DFT results

| formula | symmetry | system | experiment | functional | V/N [Å³/atom] |
|---|---|---|---|---|---|
| rhombohedral AlNZr6 | R-3, #148 | - | - | r²SCAN | 20.0 |
| hexagonal AsC2SbSc4 | P-6m2, #187 | - | - | PET-OMat-S (machine-learned potential) | 17.3 |
| orthorhombic FeRuSi8 | Cmmm, #65 | - | - | r²SCAN | 14.8 |
| Ca3Cu2O5 | Immm | - | - | AM05 | 12.1 |
| tetragonal Al2As2GaSb | I-4m2, #119 | external pressure of 3 GPa | - | PBEsol | 23.9 |
| Al2O3 | C2/m | - | Al2O3 (R-3c): volume = 8.50 Å³/atom (diffraction) | r²SCAN | 9.0 |
| MgSO4 | Pmn21 | - | MgSO4 (Pnma): volume = 11.35 Å³/atom (293 K, diffraction) | PET-OMAD-S (machine-learned potential) | 10.8 |
| S | C2221 | -1.5% biaxial strain in the (001) plane | unstrained S (Fddd): volume = 25.52 Å³/atom (diffraction) | r2SCAN+D3(BJ) | 24.2 |